| Formula | Space group | Case | Theory | V/N [Å³ per atom] | measured |
|---|---|---|---|---|---|
| CsCl-type CrFe | - | 1/1 superlattice | MEAM (force field) | 11.8 | - |
| tetragonal ZrScRu6C2 | P4/mmm | 2/2 superlattice | SevenNet-0 (machine-learned potential) | 13.7 | - |
| CsCl-type RbCl | - | - | PBE | 31.9 | RbCl (Fm-3m): volume = 35.63 Å³/atom (diffraction) |
| monoclinic Pb2HfTiN4 | Cm | 1/1 superlattice | PET-OMat-S (machine-learned potential) | 17.2 | - |
| orthorhombic TaW2 | Fmmm | - | r2SCAN | 16.5 | - |
| PdCoGeSi | Pm | - | MACE-MPA-0 (machine-learned potential) | 14.0 | - |
| WSeS | P-6m2 | 2 + 2 superlattice | rev-vdW-DF2 | 19.4 | - |
| orthorhombic Ag2InGaSe4 | P2221 | 2/2 superlattice | SevenNet-0 (machine-learned potential) | 27.4 | - |